monoclinic Sn5C2Ge3 (Cm, #8) was studied in PBEsol, where its N(E) within ~0.2 eV of E_F equals 0.079 states/eV per atom. orthorhombic In4GaP5 (Imm2, #44) was studied in PET-OMAD-S+D3(BJ) (machine-learned potential), where its bulk modulus B_0 equals 73 GPa. Within r²SCAN, monoclinic KRbLaAsSe4 (P2/m, #10) is found to have a density of 4.422 g cm⁻³, an avg. NN distance r_NN of 2.981 Å, a length of lattice vector a of 7.375 Å, a b-axis lattice constant of 4.260 Å, a unit-cell parameter c of 8.203 Å and a conventional-cell β of 107.6 °. Within evGW0@r2SCAN, monoclinic KSeO2F (P21/m, #11) (+1.6% uniaxial strain along [100], other dimensions held) is found to have a computed direct band gap of 7.623 eV. Within GAM, WMoRhPt (Pmmm) is found to have a N(E) within ~0.2 eV of E_F of 0.776 states/eV per atom, a mean carrier speed at the Fermi energy of 3.691 10⁵ m/s, a direction-averaged Drude plasma frequency of 5.729 eV and a bulk resistivity × MFP, directional mean of 8.592 10⁻¹⁶ Ω m². Within MACE-MPA-0+D3(BJ) (machine-learned potential), hexagonal BaCaSe2 (P63/mmc, #194) (on the lattice of BaCaS2) (remark: without LO-TO splitting) is found to have a highest optical phonon frequency at Γ of 251 cm-1. MnHfBr6 (R-3) was studied in r2SCAN+rVV10, where its computed energy gap equals 2.63 eV. Within HSE12s+SOC, Ta4Pt3 (P6/mmm) is found to have a computed energy gap of 0.00 eV. Within PET-OMAD-S+D3(BJ) (machine-learned potential), CO2 (Pnma) (at 2 GPa) is found to have a mean atomic volume of 12.4 Å³/atom. In experiments on CO2 (Pa-3) at ambient pressure, the volume is 14.82 Å³/atom (150 K, diffraction). tetragonal BiCuSeO (P4/nmm, #129) was studied in HSE06, where its computed energy gap equals 1.22 eV. As measured, BiCuSeO (P4/nmm) has a band gap of 0.8 eV (tetragonal ZrCuSiAs type, powder, 300 K, UV-Vis diffuse reflectance). Within HSEsol, monoclinic Zr2Nb2CN (P2/m, #10) (on the lattice of Zr2Mo2CN) is found to have a computed energy gap of 0.00 eV. Within rev-vdW-DF2, spinel Si3N4 (+3% biaxial strain in the (111) plane) is found to have a computed direct band gap of 2.659 eV. Measurements on unstrained Si3N4 (c (cubic), Fd-3m) find a band gap of 4.8 eV. orthorhombic Zr2NbCo2 (Immm, #71) (+3.6% biaxial strain in the (001) plane, other dimensions held) was studied in PBEsol, where its lowest optical phonon frequency at Γ (imaginary shown as negative) equals 118.9 cm-1. orthorhombic CuAl5 (Pmmm, #47) (on the lattice of AgAl5) was studied in PBEsol, where its N(E) within ~0.2 eV of E_F equals 0.373 states/eV per atom. monoclinic Sc5GaN6 (P2/m, #10) was studied in PBEsol, where its isotropic shear modulus μ (Hill approximation) equals 143.1 GPa, its VRH-averaged elastic modulus E equals 350.5 GPa, its Poisson's ratio ν_H in the Hill approximation equals 0.225, its speed of sound (longitudinal, polycrystalline) equals 9.170 km/s and its transverse acoustic velocity v_T in polycrystalline form equals 5.466 km/s. Within HSE06, corundum-type V2O3 (+2.4% uniaxial strain along [0001]) is found to have a mean atomic volume of 10.2 Å³/atom. Experiment gives unstrained V2O3 (R-3c) a volume of 9.88 Å³/atom (diffraction).